According to DFT-HSE06, AgIn(SeO4)2 (space group R-3, #148) has an ε∞ of 3.22, a refractive index of 1.79, a birefringence Δn of 0.013, a below-gap reflectance of 0.081 and a high-frequency polarizability α∞ of 16.2 Å³ per formula unit.

At the DFT-HSE06 level, Sr2LaGaO5 (space group Fmmm, #69) shows an ε∞ of 3.73, a refractive index of 1.93, a birefringence Δn of 0.009, a below-gap reflectance of 0.101 and a high-frequency polarizability α∞ of 15.0 Å³ per formula unit.

At the DFT-HSE06 level, Ca4Sb2S (space group I-42d, #122) shows an ε∞ of 7.80, a refractive index of 2.79, a birefringence Δn of 0.063, a below-gap reflectance of 0.223 and a high-frequency polarizability α∞ of 32.3 Å³ per formula unit.

According to DFT-r2SCAN, Sr2GaGeN (space group P21/m) has an ε∞ of 11.3, an ionic dielectric constant of 9.92, a refractive index of 3.37, a birefringence Δn of 1.123, a below-gap reflectance of 0.294 and a high-frequency polarizability α∞ of 21.6 Å³ per formula unit.

According to DFT-r2SCAN, BiSc(BO3)2 (space group R-3) has an ε∞ of 4.13, an ionic dielectric constant of 15.9, a refractive index of 2.03, a birefringence Δn of 0.104, a below-gap reflectance of 0.116 and a high-frequency polarizability α∞ of 13.9 Å³ per formula unit.

According to DFT-HSE06, CoInF6 (space group P-1, #2) has an ε∞ of 2.48, a refractive index of 1.57, a birefringence Δn of 0.037, a below-gap reflectance of 0.050 and a high-frequency polarizability α∞ of 8.23 Å³ per formula unit.

At the r²SCAN+rVV10 and PBEsol+U level, patronite vanadium tetrasulfide shows an ε∞ of 7.00, an ionic dielectric constant of 0.32, a refractive index of 2.65, a birefringence Δn of 0.748, a below-gap reflectance of 0.204 and a high-frequency polarizability α∞ of 16.7 Å³ per formula unit.

According to DFT-HSE06, BaSrMgAs2 (space group Cmc21, #36) has an ε∞ of 7.67, a refractive index of 2.77, a birefringence Δn of 0.016, a below-gap reflectance of 0.220 and a high-frequency polarizability α∞ of 24.8 Å³ per formula unit.

At the DFT-HSE06 level, Sr2Te3O8 (space group C2/c, #15) shows an ε∞ of 2.76, a refractive index of 1.66, a birefringence Δn of 0.183, a below-gap reflectance of 0.062 and a high-frequency polarizability α∞ of 24.9 Å³ per formula unit.

According to r²SCAN+U and HSE06, CuFeF6 (space group R-3, #148) has an ε∞ of 3.51, an ionic dielectric constant of 4.18, a refractive index of 1.87, a birefringence Δn of 0.054, a below-gap reflectance of 0.092 and a high-frequency polarizability α∞ of 10.4 Å³ per formula unit.

At the DFT-HSE06 level, K5AuP2 (space group P63/mmc, #194) shows an ε∞ of 5.03, a refractive index of 2.24, a birefringence Δn of 0.465, a below-gap reflectance of 0.147 and a high-frequency polarizability α∞ of 34.6 Å³ per formula unit.

According to r²SCAN+U and HSE06, CaY2MoO6 (space group P1, #1) has an ε∞ of 4.00, an ionic dielectric constant of 10.2, a refractive index of 2.00, a birefringence Δn of 0.080, a below-gap reflectance of 0.111 and a high-frequency polarizability α∞ of 16.3 Å³ per formula unit.

According to r²SCAN and r²SCAN+rVV10, Zr2Se3S (space group Pmn21, #31) has an ε∞ of 9.65, an ionic dielectric constant of 25.6, a refractive index of 3.11, a birefringence Δn of 1.097, a below-gap reflectance of 0.263 and a high-frequency polarizability α∞ of 27.0 Å³ per formula unit.

At the r²SCAN+U and HSE06 level, Sr8V6O19 (space group C2) shows an ε∞ of 4.90, an ionic dielectric constant of 18.7, a refractive index of 2.21, a birefringence Δn of 0.063, a below-gap reflectance of 0.143 and a high-frequency polarizability α∞ of 57.0 Å³ per formula unit.

According to DFT-HSE06, Sr2MgBiSb (space group Cmc21, #36) has an ε∞ of 9.01, a refractive index of 3.00, a birefringence Δn of 0.054, a below-gap reflectance of 0.250 and a high-frequency polarizability α∞ of 30.1 Å³ per formula unit.

According to r²SCAN and r²SCAN+rVV10, tin diselenide (SnSe2) (space group R-3m, #166) has an ε∞ of 8.19, an ionic dielectric constant of 6.89, a refractive index of 2.86, a birefringence Δn of 0.620, a below-gap reflectance of 0.233 and a high-frequency polarizability α∞ of 13.5 Å³ per formula unit. In the lab, SnSe2 (CdI2 type, P-3m1) shows a size of the birefringence of 0.38 (single crystal, at 1000 nm). In the lab, SnSe2 (P-3m1) shows an electronic permittivity of 10.7 (in the basal plane) and a refractive index of 2.88 (at 589 nm, least principal value).

At the DFT-HSE06 level, NaMg2(SeO3)2(OH) (space group Pnma, #62) shows an ε∞ of 2.70, a refractive index of 1.64, a birefringence Δn of 0.054, a below-gap reflectance of 0.059 and a high-frequency polarizability α∞ of 14.3 Å³ per formula unit.

At the DFT-HSE06 level, CaAgVO4 (space group Pnma, #62) shows an ε∞ of 3.78, a refractive index of 1.94, a birefringence Δn of 0.130, a below-gap reflectance of 0.103 and a high-frequency polarizability α∞ of 11.1 Å³ per formula unit.

At the DFT-HSE06 level, Mg2Ni3O8 (space group C2/m, #12) shows an ε∞ of 6.48, a refractive index of 2.55, a birefringence Δn of 0.705, a below-gap reflectance of 0.190 and a high-frequency polarizability α∞ of 19.3 Å³ per formula unit.

According to DFT-HSE06, CoSO4 (space group Cmcm) has an ε∞ of 2.91, a refractive index of 1.71, a birefringence Δn of 0.027, a below-gap reflectance of 0.068 and a high-frequency polarizability α∞ of 6.23 Å³ per formula unit.

According to DFT-HSE06, Y2NiTiO6 (space group P21/c, #14) has an ε∞ of 4.62, a refractive index of 2.15, a birefringence Δn of 0.047, a below-gap reflectance of 0.133 and a high-frequency polarizability α∞ of 14.7 Å³ per formula unit.

At the DFT-HSE06 level, CuGeF6 (space group P-1, #2) shows an ε∞ of 2.23, a refractive index of 1.49, a birefringence Δn of 0.043, a below-gap reflectance of 0.039 and a high-frequency polarizability α∞ of 6.48 Å³ per formula unit.

At the DFT-HSE06 level, SrLaInO4 (space group Pca21, #29) shows an ε∞ of 3.82, a refractive index of 1.95, a birefringence Δn of 0.004, a below-gap reflectance of 0.104 and a high-frequency polarizability α∞ of 12.6 Å³ per formula unit.

According to DFT-HSE06, HoCuS2 (space group Pnma, #62) has an ε∞ of 6.37, a refractive index of 2.52, a birefringence Δn of 0.133, a below-gap reflectance of 0.187 and a high-frequency polarizability α∞ of 12.5 Å³ per formula unit.